hexagonal KPZn (space group P6$_{3}$/mmc); PBEsol, with the gap widened to HSE06's; electronic permittivity with the gap widened to HSE06's 7.5; static permittivity with the gap widened to HSE06's 11.7
cubic Ru$_{2}$ScTi (space group Fm$\bar{3}$m), (331) slab; DFT-r2SCAN; work function 3.84 eV
orthorhombic Ag$_{2}$GeSeTe$_{2}$ (space group Cmc2$_{1}$); HSE06+D3; net moment 0.00 μB/atom
tetragonal Au$_{2}$BaS$_{2}$ (space group I4$_{1}$/amd); DFT-r2SCAN; electron-phonon coupling λ with 0.1 holes per atom in r2SCAN 0.28; logarithmic mean energy of the phonons that couple with 0.1 holes per atom in r2SCAN 5.3 meV; superconducting temperature by anisotropic theory with 0.1 holes per atom in r2SCAN 0.0 K; superconducting temperature with 0.1 holes per atom in r2SCAN 0.0 K
tetragonal Bi$_{2}$O$_{9}$SrTa$_{2}$ (space group I4/mmm), (103) slab; r2SCAN+rVV10; surface energy 1.33 J/m2
monoclinic BiO$_{6}$Sr$_{2}$Tm (space group P2$_{1}$/c); r2SCANh; density 7.48 g/cm³; energy above competing phases -58 meV/atom
tetragonal Ga$_{2}$GeMgN$_{4}$ (space group I$\bar{4}$2m); evGW0; theoretical band gap 3.96 eV
Mg2PbGeP4 (space group I-4); DFT-r2SCAN; net moment 0.00 μB/atom
orthorhombic B$_{6}$Nb$_{5}$ (space group Cmmm); DFT-r2SCAN; volume 10.8 Å³/atom
rhombohedral C$_{3}$Hf$_{8}$N$_{2}$ (space group R$\bar{3}$m); DFT-r2SCAN; ratio of the second-greatest to the greatest of the three principal plasma energies 1; share of sunlight that a flat surface absorbs 47 %; transmittance of daylight through a film 200 nm thick 0.00 %; plasmonic quality −ε1/ε2 at 555 nm 0.02; reflectance at 555 nm 51 %; contrast of the reflectance between polarisations at 555 nm 5 points
orthorhombic AlAs$_{3}$Ca$_{3}$ (space group Pnma); an independent-particle absorption spectrum (r2SCAN+rVV10, shifted to HSE06's gap); theoretical height of the onset of absorption above the band gap 0.55 eV; birefringence at 589 nm 0.016; refractive index at 589 nm 3.40
rock-salt AsIn; DFT-r2SCAN; volume 23.0 Å³/atom; vs experiment: AsIn (F-43m): volume = 27.79 Å³/atom (diffraction)